At the r²SCAN level, orthorhombic Mg<sub>2</sub>LaPd (space group #63) shows a density of states N(E) averaged over approximately E<sub>F</sub> ± 0.4 eV of 0.548 states/eV per atom, a modulus of rigidity (Hill average) of 24.99 GPa, a Young's modulus E in the Hill approximation of 65.31 GPa, a Voigt-Reuss-Hill Poisson ratio ν<sub>VRH</sub> of 0.307, a v<sub>L</sub> (polycrystal) of 4.180 km s⁻¹ and a speed of sound (shear waves, polycrystal) of 2.207 km s⁻¹.
At the r2SCAN+SOC level, a substitutional Zr impurity at the Ca site (ZrCa) (next to 12 Au and 2 Ca) in hexagonal Ca<sub>2</sub>Au<sub>3</sub>Bi (space group #191) (substitution level 1/12) (remark: doubtful) shows a density of states N(E) averaged over approximately E<sub>F</sub> ± 0.4 eV of 0.349 states/eV per atom.
According to SevenNet-l3i5 (machine-learned potential), MgPdF4 (space group Cmmm) (remark: doubtful: it relaxed to a cell whose proportions differ from the given one's by over 8%) has a mean atomic volume of 13.1 Å^3/atom.
According to r²SCAN, a substitutional Zn impurity at the Mg site (ZnMg) (site 1 of 2) in rhombohedral SrMg<sub>2</sub>Rh (space group #160) (substitution level 1/16) has a substitution energy of -0.39 eV.
At the BEEF-vdW level, a substitutional Al impurity at the Cu site (AlCu) in tetragonal copper bismuthate (Bi<sub>2</sub>CuO<sub>4</sub>) (space group #139) (substitution level 1/5) shows a density of states N(E) averaged over approximately E<sub>F</sub> ± 0.4 eV of 0.099 states/eV per atom.
At the HSE06 level, a substitutional O impurity at the N site (ON) (next to 3 Hf and 3 Sc) in rhombohedral Sc<sub>5</sub>Hf<sub>3</sub>N<sub>8</sub> (space group #166) (substitution level 1/16) shows a substitution energy of -1.35 eV.
At the Stillinger-Weber (force field) level, monoclinic Zn<sub>2</sub>CdHgTe<sub>2</sub>Se<sub>2</sub> (space group #5) shows a bulk modulus B<sub>0</sub> of 59 GPa.
According to HSEsol+SOC, monoclinic La<sub>2</sub>AuP<sub>2</sub>O(1 1 0) (space group #12) (t<sub>film</sub> = 8.0 Å) has a VBM depth below vacuum of 3.24 eV.
According to rev-vdW-DF2, trigonal Au<sub>4</sub>In<sub>3</sub>Sn<sub>3</sub> (space group #156) has a density of states N(E) averaged over approximately E<sub>F</sub> ± 0.4 eV of 0.342 states/eV per atom.
At the r²SCAN level, Zn substituting for In (site 2 of 4) in Ni6CuIn5 (space group P-6m2) (1 in 15) shows a density of states N(E) averaged over approximately E<sub>F</sub> ± 0.4 eV of 0.537 states/eV per atom.
At the r2SCAN+SOC level, rhombohedral PdPt<sub>2</sub>Sb<sub>2</sub> (space group #166) (remark: doubtful: it includes the strain energy of another functional's geometry) shows a formation enthalpy of -0.39 eV atom⁻¹.
At the PBEsol level, HfNbNi2Si4 (space group P4mm) shows a mean atomic volume of 14.0 Å^3/atom.
At the r²SCAN level, Y2Sc2Cu4O4Te3Se (space group I4mm) shows a hole effective mass (harmonic mean over directions) of 0.505 m_0.
At the LC-ωPBE level, orthorhombic GaAl<sub>3</sub>SbPAs<sub>2</sub> (space group #38) shows a v<sub>L</sub> (polycrystal) of 6.085 km s⁻¹, a speed of sound (shear waves, polycrystal) of 3.465 km s⁻¹ and a Debye characteristic temperature from elastic data of 404.0 K.
At the LDA level, orthorhombic Pd<sub>2</sub>Au<sub>3</sub>In<sub>8</sub> (space group #65) shows a mean atomic volume of 20.9 Å^3/atom.
According to r²SCAN, a substitutional Li impurity at the Fe site (LiFe) in L12 Fe<sub>3</sub>Ge (substitution level 1/24) has a density of states N(E) averaged over approximately E<sub>F</sub> ± 0.4 eV of 0.535 states/eV per atom, a near-E<sub>F</sub> spin polarization of -8.25 %, a total magnetic moment per cell of 55.85 μB and a maximum atom-resolved spin moment of 2.545 μB.
At the r²SCAN level, hexagonal MgAuIn (space group #189) shows a density of states N(E) averaged over approximately E<sub>F</sub> ± 0.4 eV of 0.296 states/eV per atom.
According to HISS, tetragonal HfZr<sub>3</sub>CN<sub>3</sub> (space group #99) has a density of states N(E) averaged over approximately E<sub>F</sub> ± 0.2 eV of 0.239 states/eV per atom.
According to optB88-vdW, Pb5Se5S (space group C2/m) (remark: doubtful: it includes the strain energy of another functional's geometry) has a formation enthalpy of -0.48 eV atom⁻¹.
According to vdW-DF2, orthorhombic B<sub>5</sub>PAs<sub>2</sub>Sb<sub>2</sub>(0 1 0) (space group #44) (t<sub>film</sub> = 6.9 Å) (remark: doubtful: it includes the strain energy of another functional's geometry) has a surface energy per unit area of 0.97 J/m^2.
In the lab, Bi2Te2S (R-3m) shows a band gap of 0.22 eV (polycrystal, from the Seebeck coefficient against temperature). According to HSE06, triclinic Bi<sub>2</sub>Te<sub>2</sub>S (space group #2) has a calculated largest spacing between adjacent energy levels near the Fermi level of 0.813 eV and a calculated energy gap between occupied and unoccupied states of 0.813 eV.
At the HSE06 level, a substitutional Cd impurity at the Bi site (CdBi) in tetragonal Ca<sub>4</sub>Bi<sub>2</sub>Sb (space group #122) (substitution level 1/8) shows a substitution energy of 0.19 eV.
At the r2SCAN+D3(BJ) level, a substitutional Y impurity at the Ba site in Ba2LaRuO6 (space group R-3) (1 out of 6) (remark: not the ground state) shows a total magnetic moment per cell of 8 μB and a maximum atom-resolved spin moment of 1.704 μB.
At the SCAN+rVV10 level, a substitutional S impurity at the Se site (SSe) in a sheet of TeSe<sub>2</sub> (substitution level 1/24) shows a CBM depth below vacuum of 5.26 eV.
At the HSE06 level, a neutral Sc vacancy (VSc) in tetragonal MgSc<sub>2</sub>RuC (space group #123) (supercell size: 30 atoms) shows a density of states N(E) averaged over approximately E<sub>F</sub> ± 0.4 eV of 0.320 states/eV per atom.
At the r2SCAN+SOC level, monoclinic Ti<sub>4</sub>Mo<sub>3</sub>(0 1 0) (space group #8) (t<sub>film</sub> = 7.9 Å) (remark: doubtful: it includes the strain energy of another functional's geometry) shows a surface energy per unit area of 2.47 J/m^2.
According to HSE06+D3(BJ), a substitutional Sb impurity at the Se site (SbSe) (site 4 of 8) in triclinic Hf<sub>2</sub>ZrTiSe<sub>8</sub> (space group #1) (substitution level 1/16) has a calculated energy gap between occupied and unoccupied states of 0.000 eV.
According to HSE06, beta-cobalt(II) pyrophosphate(1 1 0) (t<sub>film</sub> = 15.0 Å) (remark: doubtful: two programs disagree under PBEsol) has a calculated bandgap energy of 4.43 eV.
According to HSE03, monoclinic Ga2S3 (space group Cc) has a median energy of optical transitions of 6.971 eV.
According to optB88-vdW, a substitutional I impurity at the Se site (ISe) in rock-salt scandium monoselenide (substitution level 1/16) has a density of states N(E) averaged over approximately E<sub>F</sub> ± 0.4 eV of 0.678 states/eV per atom.
At the SOGGA level, monoclinic MnFeTi<sub>3</sub>O<sub>8</sub> (space group #8) (remark: not the ground state) shows a maximum atom-resolved spin moment of 4.383 μB.
At the PBEsol level, a film, in (10-10) orientation, of Sc<sub>6</sub>MnAs<sub>2</sub> (thickness t ≈ 12 Å (ordered-cell indices), Ti substitution at the outermost Sc sites) shows a density of states N(E) averaged over approximately E<sub>F</sub> ± 0.2 eV of 1.013 states/eV per atom, a near-E<sub>F</sub> spin polarization of 10.39 % and a maximum atom-resolved spin moment of 0.631 μB.